Computed values

Formula & Symmetry & Case & Method & Remark & Result & expt. \\
\hline
BiInTl$_{2}$Br$_{6}$ & R3, #146 & - & HSE06 & - & calculated largest E$_{g}$ near the Fermi energy 2.284 eV; calculated energy separation between the highest filled and lowest empty states 2.284 eV & - \\
Ni$_{3}$Pd$_{2}$Co$_{3}$ & R3m, #160 & (11$\bar{2}$0) face, 3.8 Å film & r²SCAN & - & calculated band gap E$_{g}$ 0.0 eV & - \\
WMo & P4/nmm & (100) surface, 11.1 Å film & MACE-MPA-0 (machine-learned potential) & - & E$_{surf}$ 3.0 J m⁻² & - \\
Ga$_{5}$InSb$_{6}$ & P$\bar{4}$m2, #115 & Cd atom occupying a Ga lattice site (site 3 of 3), 1 in 10 & r2SCAN+SOC & doubtful: it includes the strain energy of another functional's geometry & energy of substitution 0.6 eV & - \\
CdCaBaAs$_{2}$ & Cmc2$_{1}$, #36 & (100) face, 4.4 Å film & r2SCAN+rVV10 & - & electron affinity χ 1.7 eV & - \\
SbSeI & P21/c & Te substituting for I, 1 in 12 & rev-vdW-DF2 & - & energy of substitution 1.7 eV & - \\
α-VSr$_{2}$O$_{4}$ & I4/mmm, #139 & (100) face, 3.8 Å film & HSE12s & doubtful & calculated band gap E$_{g}$ 2.5 eV & VSr2O4 (I4/mmm): band gap = 0.2 eV (film, optical conductivity) \\
Ta2RhC & R-3m & - & rev-vdW-DF2 & - & density of states within about 0.4 eV of the Fermi energy 0.550 states/eV per atom & - \\
titanium monoboride (TiB) & Pnma, #62 & (110) face, 8.1 Å film & PBEsol & - & density of states within about 0.2 eV of the Fermi energy 0.607 states/eV per atom & - \\
platinous sulfide (PtS) & P4$_{2}$/m, #84 & Ca atom occupying a Pt lattice site (site 1 of 3), 1 in 16 & HSE06 & - & calculated largest E$_{g}$ near the Fermi energy 0.996 eV; calculated energy separation between the highest filled and lowest empty states 0.996 eV & undoped PtS (P42/mmc): optical gap = 0.8 eV (298 K) \\
ordered Zr$_{0.75}$Ti$_{0.25}$Te$_{2}$ & R$\bar{3}$m, #166 & ultrathin sheet, 1 layer & HSE06+D3(BJ) & - & calculated band gap E$_{g}$ 0.0 eV & - \\
Ga$_{2}$WHf$_{2}$ & P4/mbm, #127 & (100) face, 10.3 Å film & PBEsol & - & work function φ 4.1 eV & - \\
AuPtCa$_{4}$ & - & (101) thin film, about 12 Å thick ({111} on the underlying cubic axes), with Mg for the outermost Ca & r²SCAN & - & calculated band gap E$_{g}$ 0.0 eV & - \\
In2Al5AsSb6 & Imm2 & - & HSE06 & - & calculated largest E$_{g}$ near the Fermi energy 1.270 eV; calculated energy separation between the highest filled and lowest empty states 1.270 eV & - \\
Nb2Rh2InSb & I-42d & neutral Rh-on-In antisite, 24-atom cell & r²SCAN & - & total spin magnetic moment of the cell 2.092 μ_B; highest spin moment of any atom 0.911 μ_B & - \\
Cd$_{2}$MgS$_{2}$Te & P3m1, #156 & (11$\bar{2}$0) face, 8.5 Å film & PBEsol & - & calculated lowest direct bandgap 1.629 eV & - \\
TiMoAl4 & I-4m2 & neutral Al vacancy (next to 8 Al and 4 Ti), 48-atom cell & LDA & - & density of states within about 0.4 eV of the Fermi energy 0.646 states/eV per atom & - \\
GaIn$_{2}$Te$_{2}$Se & I4mm, #107 & (100) face, 6.3 Å film & HSE06 & - & density of states within about 0.2 eV of the Fermi energy 0.218 states/eV per atom & - \\
ordered Cd$_{0.375}$Zn$_{0.625}$S$_{0.625}$Se$_{0.375}$ & P1, #1 & neutral S-on-Se antisite defect (next to 3 Cd and 1 Zn), 32-atom cell & r2SCAN+D3(BJ) & - & calculated largest E$_{g}$ near the Fermi energy 1.715 eV; calculated energy separation between the highest filled and lowest empty states 1.715 eV & - \\
VCo2Ga3 & P4/mmm & - & PET-OMat-S (machine-learned potential) & - & polycrystalline shear modulus in the Voigt-Reuss-Hill approximation 65.82 GPa; E$_{Hill}$ 173.3 GPa; stiffness matrix element C11 237.9 GPa; stiffness matrix element C12 105.1 GPa; stiffness matrix element C13 137.9 GPa; stiffness matrix element C33 180.9 GPa & - \\
ordered Ba$_{2.5}$Sr$_{0.5}$TaN$_{3}$ & Amm2, #38 & - & PET-MAD-S 1.6+D3(BJ) (machine-learned potential) & - & formation energy per atom -1.1 eV atom⁻¹ & - \\
Sr$_{5}$BaN$_{3}$H$_{3}$ & P31m, #157 & - & TM & doubtful & hole effective mass m$_{h}$* harmonically averaged over directions 2.648 mₑ & - \\
AcCsS$_{2}$ & R3m, #160 & (11$\bar{2}$0) face, 4.4 Å film & mBEEF & - & ionisation energy 4.8 eV & - \\
Pb$_{2}$SnO$_{4}$ & P1, #1 & - & HSE06 & doubtful: it includes the strain energy of another functional's geometry & formation energy per atom -1.2 eV atom⁻¹ & - \\